Sc$_{6}$Pa$_{2}$C$_{7}$ in C2/m; r2SCAN meta-GGA (remark: the magnetic order is undecided); magnetic moment per atom 0.01 μB per atom
NbSc$_{15}$Bi$_{12}$Ca$_{16}$S$_{20}$ in R3m; HSE06 hybrid DFT; calculated band gap 0.00 eV
AuAl in P21/m; DFT-LDA; G 31 GPa; Young's modulus E 82 GPa
ThSi3N in P-3m1; r2SCAN meta-GGA; average volume per atom 20.1 Å³ per atom
zircon-type ZrSiO$_{4}$; HSE06 hybrid DFT; magnetic moment per atom 0.00 μB per atom
(001) inverse spinel Fe$_{2}$MgO$_{4}$ surface in P4$_{1}$22; the study of adsorption in HSE06+D4 (starting from r2SCAN's structures); adsorption energy ΔE_H calculated with HSE06+D4 -2.51 eV
BiCsO$_{3}$ in P6$_{3}$/mmc; r2SCAN meta-GGA; average volume per atom 21.9 Å³ per atom
In$_{2}$GeTe in P$\bar{4}$m2; HSE06 hybrid DFT; calculated direct gap E$_{g}$^dir 0.50 eV
Sn$_{2}$GeO$_{6}$ in P321; HSE06 hybrid DFT; calculated band gap 3.42 eV
Cu2Nb2Se3S in P212121; HSE06 hybrid DFT; calculated band gap 0.30 eV
Al$_{2}$BeO$_{4}$ in Fd$\bar{3}$m, $\mathrm{Cl_{i}}$ center; the study of a defect (r2SCAN, against HSE06's band edges); mid-gap defect formation energy in the most favourable chemical-potential limit 9.89 eV; formation energy of interstitial Cl at mid-gap, referenced to elemental Cl 8.69 eV
Mg$_{38}$GeO$_{40}$ in Cmmm; HSE06 hybrid DFT; ΔE$_{f}$ -2.75 eV atom⁻¹
KSi$_{3}$As$_{2}$P in Pbam; r2SCAN meta-GGA; mass density 2.89 g cm⁻³; decomposition energy (negative if stable) 11 meV per atom; atomization energy per atom 3.76 eV atom⁻¹
RbGeBr$_{3}$ in R3c; HSE06+D3; ΔE$_{f}$ -1.17 eV atom⁻¹
NiBa$_{2}$H$_{4}$ in Pnma; r2SCAN+rVV10; bulk modulus K 42 GPa
(102) GaRh$_{2}$Mg surface in P4/mmm; r2SCAN meta-GGA; surface energy per unit area 1.85 J m⁻²
ordered Sr$_{0.75}$Ca$_{0.25}$Bi$_{3}$ in P4/mmm; r2SCAN+rVV10; magnetic moment per atom 0.00 μB per atom
(01$\bar{1}$2) GaAuO$_{2}$ surface in R$\bar{3}$m; HSE06, as a correction to r2SCAN+rVV10; HSE06 ionisation potential (IP) 5.30 eV; E$_{vac}$ − E$_{CBM}$ (HSE06, most stable face) 4.19 eV
beta-Ga$_{2}$O$_{3}$, treated as non-magnetic; r2SCAN meta-GGA; mass density 5.93 g cm⁻³; atomization energy per atom 4.93 eV atom⁻¹ [expt.: Ga2O3 (C2/m): cohesive energy = 4.94 eV per atom (heats of formation); Ga2O3 (beta, C2/m): density = 5.88 g/cm³]
KRbSi$_{4}$O$_{9}$ in P$\bar{1}$; r2SCAN meta-GGA; ΔE$_{f}$ -2.83 eV atom⁻¹
GaGe$_{2}$As in Pmn2$_{1}$; HSE06 hybrid DFT; calculated direct gap E$_{g}$^dir 0.96 eV; calculated fundamental gap including spin–orbit effects 0.82 eV
BaNiO2 in Pnma, no. 62; the study of doping limits (r2SCAN, against HSE06's band edges); p-type dopability limit above the valence band edge -1.06 eV; CBM energy minus n-type Fermi-level pinning energy 0.93 eV
MgGeAs$_{2}$ in I$\bar{4}$2d; derived from a search for surface states (r2SCAN) (remark: may differ on a face or cut of like energy); surface-to-bulk band gap ratio (semilocal DFT) 73 %
AuI in P3$_{2}$21; r2SCAN meta-GGA; ΔE$_{f}$ -0.02 eV atom⁻¹ [expt.: AuI (P42/ncm): formation enthalpy = 0 eV/atom (powder, 298.15 K, evaluated thermochemical table)]
V$_{2}$Mg$_{21}$O$_{24}$ in P2/m; r2SCAN+U; calculated band gap 1.55 eV
Sr2Pt in Fm-3m, (110) surface; r2SCAN+rVV10; workfunction 2.63 eV
(101) WSrO$_{4}$ surface in I4$_{1}$/amd; r2SCAN+rVV10; surface energy per unit area 0.66 J m⁻²
SrMg2AlN3 in Pnnm; r2SCAN meta-GGA; electronic contribution to the dielectric constant from r2SCAN 5.08
Sn$_{6}$HgIr$_{5}$ in P$\bar{3}$m1; r2SCAN meta-GGA; area-weighted mean surface energy from the Wulff construction 0.82 J m⁻²; area fraction of the dominant facet family in the Wulff shape 49 %; particle flatness (Wulff model) 1.63; elongation of the equilibrium crystal habit 1; ECS sphericity 0.83; formation energy at a particle size of 5 nm -0.022 eV atom⁻¹
SiSe2 in P21/c; an optimally tuned hybrid (PBE-based, with a spin-orbit correction); calculated smallest vertical gap minus fundamental gap at the optimally tuned hybrid level 0.00 eV
Be$_{24}$C$_{9}$N$_{4}$ in I4/mmm; r2SCAN meta-GGA; magnetic moment per atom 0.00 μB per atom
In$_{2}$PtBa in Cmcm; r2SCAN meta-GGA; mass density 8.62 g cm⁻³; decomposition energy (negative if stable) -21 meV per atom; atomization energy per atom 3.91 eV atom⁻¹; density of states at the Fermi energy 0.41 per eV per atom